Benchmark for PdU2S4 (Fdd2)

### Volume
| source | value | notes |
|---|---|---|
| DFT (r2SCAN) | 21.55 Å³/atom | calculated |
| measured | 21.10 Å³/atom | diffraction |